K₂CoF₂Br₂ (C2/m), -1% biaxial strain in the (001) plane by r2SCAN → largest spin moment on one atom 2.554 μB
InGa₃NAs₃ (Pm), +3% biaxial strain in the (010) plane, other dimensions held by SevenNet-0 (machine-learned potential) (remark: without LO-TO splitting) → top optical phonon 396 cm-1
Zr₃C₂P (P6₃/mmc) by revTPSS → density of states within about 0.4 eV of the Fermi level 0.288 states/eV per atom
Hf₃Nb₅Ru₄ (I4/mmm), -2% uniaxial strain along [001] by r²SCAN+D3(BJ)-ATM+SOC → theoretical band gap 0.00 eV
cristobalite-type PNO (I2₁2₁2₁) by LDA (remark: doubtful: it includes the strain energy of another functional's geometry) → energy of formation -1.41 eV/atom; vs experiment: PNO (alloy, I-42d): formation enthalpy = -371.7 kJ/mol (298 K, high-temperature solution calorimetry in sodium molybdate melt)
HfZr2 (P6/mmm) by HSE03 (remark: without LO-TO splitting) → top optical phonon 153 cm-1
Pd2InHf (P4/mmm), on the lattice of Pd2InAl by PBEsol → lowest optical phonon at the zone centre (negative if imaginary) 121.0 cm⁻¹
Ni₂InSn (P4/mmm) by PET-OMat-S (machine-learned potential) → energy of formation -0.06 eV/atom
TeSe3O8 (Ama2), -2% uniaxial strain along [010] by HSE06+D3(BJ) → lowest optical phonon at the zone centre (negative if imaginary) 28.07 cm⁻¹
LaRh₂NiB (P4/mmm) by PBEsol → density of states within about 0.4 eV of the Fermi level 0.227 states/eV per atom
tetragonal yttrium disilicide, +3% uniaxial strain along [100] by PBEsol → density of states within about 0.2 eV of the Fermi level 0.413 states/eV per atom, energy relative to the unstrained cell 2.780 meV/atom, uniaxial stress, positive in tension 1.867 GPa
NaAgPtF₆ (P312) by r2SCAN (remark: without LO-TO splitting) → top optical phonon 569 cm-1
TiRe3S5Te3 (P3m1) by rVV10 → volume 21.4 Å³/atom
MgCu₂Al₃ (P4/mmm) by LDA → energy of formation -0.13 eV/atom
ZrWTi₂ (Fm-3m) by r2SCAN → energy of formation 0.15 eV/atom
BaCo2Sb2 (I4/mmm) by HISS (remark: doubtful: it relaxed to a cell whose proportions differ from the given one's by over 8%) → net moment 0.77 μB/atom
CuAu-ordered CuInS2 (P-4m2), +1% biaxial strain in the (100) plane by TPSSh → volume 21.8 Å³/atom; vs experiment: unstrained CuInS2 (I-42d): volume = 21.20 Å³/atom (diffraction)
PdPtBr₆ (R-3) by SG4 → energy of formation -0.28 eV/atom
hexagonal Sb₂Te, -1.6% uniaxial strain along [1-100] by r²SCAN+D3(BJ) → lattice constant a 4.262 Å, lattice constant c 17.90 Å, density 6.497 g/cm³, mean distance to the nearest neighbour 2.964 Å, shortest distance from Te to its first shell of neighbours 2.987 Å, longest distance from Te to its first shell of neighbours 3.163 Å; vs experiment: unstrained Sb2Te (P-3m1): a = 4.272, c = 17.633 Å
In₄NAs₃ (Pmm2), on the lattice of In4NP3 by PBEsol (remark: without LO-TO splitting) → top optical phonon 513 cm-1
HfVW2 (Cmmm), on the lattice of NbVW2 by PBEsol → density of states within about 0.2 eV of the Fermi level 0.965 states/eV per atom, mean Fermi velocity 4.092 10⁵ m/s, Drude plasma energy (mean over directions) 6.588 eV, resistivity times mean free path, ρλ (mean over directions) 6.691 10⁻¹⁶ Ω m²
InGa₃N₄ (Amm2), +2% biaxial strain in the (001) plane, other dimensions held by PET-OMAD-S (machine-learned potential) → energy relative to the unstrained cell 10.61 meV/atom, mean in-plane stress, positive in tension 6.566 GPa
pyrite platinum dinitride, +2.4% biaxial strain in the (001) plane, other dimensions held by PBEsol (remark: doubtful) → mean electronic relative permittivity 22.20, long-wavelength refractive index (mean over directions) 4.711
MgZn₄Se₄Te (Imm2) by r2SCAN → hole mass (harmonic mean over directions) 0.645 m_e